Calculated properties

We ran HSE06 on YPd$_5$Si (space group No. 123) and found that its formation energy is -1.02 eV per atom.

We ran r2SCAN on Hf$_4$RhPd (space group No. 123) and found that its formation energy is -0.58 eV per atom.

We ran r2SCAN on Hf$_2$PbAs$_3$ (space group No. 115) and found that its average volume per atom is 20.9 Å³/atom.

We ran r2SCAN on BeHg2Zn2Te5 (space group R3m) (remark: doubtful) and found that its average lattice thermal conductivity at room temperature is 1.623 W m⁻¹ K⁻¹, its phonon thermal conductivity perpendicular to the c-axis at room temperature is 1.932 W m⁻¹ K⁻¹, its κ$_L$ along the c axis at room temperature is 1.004 W m⁻¹ K⁻¹ and its Tr(κ$_L$)/3 at room temperature with zero isotopic mass variance is 1.640 W m⁻¹ K⁻¹.

We ran LDA on Au$_6$InSn (space group No. 187) and found that its N(E) within ~0.2 eV of E$_F$ is 0.336 states/eV per atom.

We ran PET-OMat-S (machine-learned potential) on InMnGaF$_6$ (space group No. 149) ((0001)-plane biaxial strain: +3%) and found that its lowest zone-centre optic mode frequency (negative when imaginary) is 56.38 1/cm.

We ran HSE06 on LaHf2In3 (space group P4/mmm) and found that its N(E) within ~0.2 eV of E$_F$ is 0.422 states/eV per atom.

We ran rVV10 on α-oxygen (O) (under 6 GPa pressure) and found that its magnetic moment per atom is 1.00 μB per atom.

We ran PET-MAD-S 1.6 (machine-learned potential) on Rh$_2$CdSn$_3$ (space group No. 69) (remark: without LO-TO splitting) and found that its top zone-centre optical mode is 208 1/cm.

When CaBeAsH (space group No. 156) is calculated with RPA@r2SCAN, the formation energy is -0.82 eV per atom.

When WTiSi$_2$ (space group No. 99) (keeping the WMoSi$_2$ lattice) is calculated with r2SCAN, the average nearest-neighbor distance is 2.605 Å and the ⟨d$_{NN}$⟩ (Ti site, 14-fold coordination) is 2.833 Å.

When Sn2BiNbO6 (space group R3) is calculated with rVV10, the Hill-averaged shear modulus G$_H$ is 20.48 GPa, the VRH Young's modulus is 52.65 GPa, the elastic modulus C$_{11}$ is 135.1 GPa, the elastic modulus C$_{12}$ is 61.14 GPa and the elastic modulus C$_{13}$ is 23.88 GPa.

When Mg$_4$ZnO$_5$ (space group No. 71) is calculated with B3LYP, the calculated lowest direct bandgap is 5.897 eV.

We ran PET-MAD-S 1.6 (machine-learned potential) on Cd$_2$AsI (space group No. 122) and found that its formation energy is -0.45 eV per atom.

We ran r2SCAN on TaGa$_2$Al$_3$ (space group No. 115) and found that its formation energy is -0.13 eV per atom.

When CsRbThSrS$_4$ (space group No. 10) is calculated with mBEEF, the effective mass of electrons is 0.81 m_e.

When Zn2PCl2 (space group C2/m) is calculated with MACE-MPA-0 (machine-learned potential), the lowest zone-centre optic mode frequency (negative when imaginary) is -78.32 1/cm.

We ran r2SCAN on CaAuGa6 (space group P4/mmm) and found that its formation energy is -0.35 eV per atom.

When TaNbN$_2$ (space group No. 51) is calculated with vdW-DF-cx, the formation energy is -1.29 eV per atom.

When Al$_3$P$_2$Sb (space group No. 119) (keeping the Al$_3$P$_2$As lattice) is calculated with PBEsol, the lowest zone-centre optic mode frequency (negative when imaginary) is 57.87 1/cm.

We ran PET-OMat-S (machine-learned potential) on full-Heusler FeCo$_2$Ga ((001)-plane biaxial strain: +1.6%) (remark: without LO-TO splitting) and found that its top zone-centre optical mode is 246 1/cm.

We ran r2SCAN on Na$_2$SrSnBr$_6$ (space group No. 146) and found that its formation energy is -1.78 eV per atom.

We ran HSE06 on ZrCuAl (space group No. 74) and found that its magnetic moment per atom is 0.38 μB per atom.

In the lab, MgO (Fm-3m) shows a volume of 9.34 Å³/atom (300 K, diffraction). When magnesium monoxide (space group No. 160) is calculated with vdW-DF-C09, the average volume per atom is 12.2 Å³/atom.